{"formula": "C15 CaAl2", "sg": "Fd-3m", "xc": "r²SCAN", "lattice constant a [angstrom]": 7.986, "measured": "a = 8.02 Å (C15 Laves)"}
{"formula": "(11-20)-oriented NiPtCo surface", "sg": "P3m1, #156", "case": "t_film = 6.6 Å", "xc": "GGA-PBEsol", "WF [eV]": 4.85}
{"formula": "InGaSe2", "sg": "R3m", "case": "sheet, 4 layers", "xc": "PBE0@PBE", "calculated bandgap [eV]": 1.67}
{"formula": "calcium boride (CaB6)", "sg": "Pm-3m, #221", "case": "(110) slab, t_film = 8.8 Å", "xc": "MS2", "remark": "doubtful: it includes the strain energy of another functional's geometry", "specific surface energy [J/m^2]": 3.25}
{"formula": "SrCu2O3", "sg": "Pmmn", "case": "Lu substituting for Sr, 1 in 8", "xc": "GGA-PBE", "substitution energy E_sub [eV]": -1.26}
{"formula": "(010)-oriented AlGaInP3 surface", "sg": "Imm2, #44", "case": "t_film = 6.0 Å", "xc": "r²SCAN", "remark": "doubtful: it includes the strain energy of another functional's geometry", "specific surface energy [J/m^2]": 0.93}
{"formula": "(110)-oriented InAu surface", "sg": "P4/mmm, #123", "case": "t_film = 13.4 Å", "xc": "PBE+rVV10L", "mean density of states in a window of roughly ±0.2 eV centred on E_F [states/eV per atom]": 0.357}
{"formula": "MgHfAs2", "sg": "I-42d", "xc": "TASK", "calculated bandgap [eV]": 2.01}
{"formula": "AlScY2N4", "sg": "R3m, #160", "xc": "PET-OMAD-S (machine-learned potential)", "E_f [eV atom⁻¹]": -1.66}
{"formula": "tantalum(IV) sulfide (TaS2)", "sg": "R-3m, #166", "case": "sheet, 4-layer", "xc": "vdW-DF2", "WF [eV]": 5.27, "measured": "TaS2 (P63/mmc): work function 5.6 eV"}
{"formula": "(001)-oriented rock-salt hafnium monocarbide surface", "case": "t_film = 11.6 Å", "xc": "WC+SOC", "WF [eV]": 4.20, "measured": "HfC (Fm-3m): work function 4.63 eV"}
{"formula": "Ga2InP2As", "sg": "Cm, #8", "xc": "r²SCAN", "volume per atom [Å³/atom]": 22.8}
{"formula": "(110)-oriented Ni2Pt3Co surface", "sg": "P4/mmm, #123", "case": "t_film = 3.8 Å", "xc": "LDA", "mean density of states in a window of roughly ±0.2 eV centred on E_F [states/eV per atom]": 1.605, "degree of spin polarisation around E_F [%]": -59.92, "maximum atom-resolved spin moment [μ_B]": 1.984}
{"formula": "rock-salt RbCl", "sg": "Fm-3m", "case": "(001) surface, 13.1 Å film", "xc": "PBE0@PBE", "ionization potential [eV]": 7.46}
{"formula": "Ni3Zr3Sb4", "sg": "I-43d, #220", "case": "neutral antisite Ni on the Zr sublattice, 40 atoms per supercell", "xc": "GGA-PBEsol", "average outward relaxation of the first-neighbor shell around the defect [angstrom]": 0.004, "greatest distance moved by any host atom [angstrom]": 0.275}
{"formula": "tin(IV) sulfide (SnS2)", "sg": "I-42d, #122", "case": "(110) slab, t_film = 10.9 Å", "xc": "HSE06@PBE", "calculated bandgap [eV]": 2.55, "measured": "bulk SnS2 (2H): band gap 2.18 eV"}
{"formula": "GaAl3O6", "sg": "R3", "case": "neutral Al vacancy (site 2 of 3), 40-atom cell", "xc": "GGA-PBE", "average outward relaxation of the first-neighbor shell around the defect [angstrom]": 0.189, "greatest distance moved by any host atom [angstrom]": 0.252}
{"formula": "LiNbO3-type lithium metatantalate", "case": "neutral O vacancy, 40-atom supercell, referenced to the pure elements", "xc": "SevenNet-l3i5 (machine-learned potential)", "ΔE_f [eV]": 6.00}
{"formula": "Fe3Li3TeO8", "sg": "R-3m, #166", "case": "substitutional P impurity at the O site (6-fold site), 12.5% P doping", "xc": "GGA-PBEsol", "lattice constant a [angstrom]": 6.035, "lattice constant c [angstrom]": 15.78, "average of the 6 shortest interatomic distances from the doping site [angstrom]": 2.324, "relative variation of the volume per atom [%]": 7.359}
{"formula": "PtNiSi2", "sg": "Pmn21", "case": "(100) surface, 7.0 Å film", "xc": "RPBE", "calculated bandgap [eV]": 0.00}
{"formula": "Mg2Zn3Te5", "sg": "Imm2", "case": "(100) surface, 8.8 Å film", "xc": "GGA-PBEsol", "specific surface energy [J/m^2]": 0.33}
{"formula": "(110)-oriented β-mercuric sulfide surface", "sg": "F-43m, #216", "case": "t_film = 8.4 Å", "xc": "WC", "calculated direct gap E_g,dir [eV]": 1.004, "measured": "HgS (F-43m): optical gap 0.54 eV (film, absorption edge from transmission and reflection)"}
{"formula": "Nb2CN", "sg": "Pmmn, #59", "xc": "GGA-PBEsol", "lattice constant a [angstrom]": 3.126, "cell parameter along the b axis [angstrom]": 4.397, "lattice constant c [angstrom]": 6.274}
{"formula": "AlGaInAs3", "sg": "Imm2, #44", "xc": "GGA-PBE", "remark": "doubtful: it includes the strain energy of another functional's geometry", "E_f [eV atom⁻¹]": -0.34}